Calculated properties

zinc aluminate spinel (space group Fd-3m, no. 227) / PBEsol / static dielectric constant κ: 9; vs observed: static permittivity = 8.5 (microwave dielectric measurement)